orthorhombic Ba₃GeS₅ (No. 62), on the r2SCAN+rVV10 structure | mBJ | calculated Eg^dir: 2.87 eV; vs experiment: band gap 3.0 eV (orthorhombic, single crystal)
CrAs (Pnma) | GGA-PBEsol | shear modulus (isotropic average): 80.2 GPa | polycrystalline Young's modulus E: 193 GPa | polycrystalline Poisson's ratio ν: 0.203 | single-crystal elastic constant C11: 213 GPa | single-crystal elastic constant C12: 83.8 GPa | single-crystal elastic constant C13: 73.6 GPa
sursassite (Mn₂Al₃Si₃O₁₁(OH)₃) | PBEsol, at 300 K with vibrations, on the crystal relaxed again in that | average volume per atom: 9.1 Å^3/atom; vs experiment: volume 9.33 Å³/atom (diffraction)
BaGd2CuO5 (Pnma) | GGA-PBEsol | Gd spin magnetic moment ms: 6.78 Bohr magnetons | Cu spin magnetic moment ms: 0.52 Bohr magnetons
Ag6Mo10O33 (P-1) | r²SCAN | average volume per atom: 13.3 Å^3/atom; vs experiment: volume 13.71 Å³/atom (diffraction)
Co2FeSi (Fm-3m), on the r2SCAN structure | RPA (remark: from ferromagnetic hcp Co) | formation enthalpy: -0.29 eV atom⁻¹; vs experiment: formation enthalpy -154 kJ/mol (powder, 298 K, high-temperature direct synthesis calorimetry)
rock-salt BaSe (Fm-3m), on the r2SCAN+rVV10 structure | QSGW with the vertex | calculated band gap: 3.73 eV; vs experiment: band gap 3.7 eV
half-Heusler LuPtBi | r²SCAN0 | Debye temperature TD: 233 K; vs experiment: Debye temperature 190 K (cubic half-Heusler, calorimetric, specific heat)
chalcopyrite ZnGeP₂ (No. 122) | AM05 | a-axis lattice constant: 5.433 angstrom | unit-cell edge length c: 10.718 angstrom; vs experiment: a = 5.46, c = 10.75 Å (CuFeS2 type)
wurtzite InN | r²SCAN | cohesive energy: 3.69 eV atom⁻¹; vs experiment: cohesive energy 3.86 eV per atom (heats of formation)
orthorhombic PbB₄O₇ (No. 31) | r²SCAN0 | average volume per atom: 8.4 Å^3/atom; vs experiment: volume 8.58 Å³/atom (293 K, diffraction)
CdCl2-type NiCl₂ | PBE+D3 (remark: D3 may have made this false) | formation enthalpy: -0.74 eV atom⁻¹; vs experiment: formation enthalpy -73 kcal/mol (298 K)
lacunar spinel GaV₄Se₈ (No. 216) | optB86b-vdW | formation enthalpy: -0.75 eV atom⁻¹
Bi2ZnB2O7 (Pba2) | HSE06+D3 | static relative permittivity: 18.9; vs experiment: static permittivity 36.8 (orthorhombic, single crystal, 298 K, component eps11, constant stress)
C15 LaRu₂ (No. 227) | LDA | magnetic moment per atom: 0.00 μB per atom
Y-211 (BaY₂CuO₅) | r²SCAN0 | formation enthalpy: -3.06 eV atom⁻¹; vs experiment: formation enthalpy -2660 kJ/mol (orthorhombic Pnma, 298 K, dissolution calorimetry)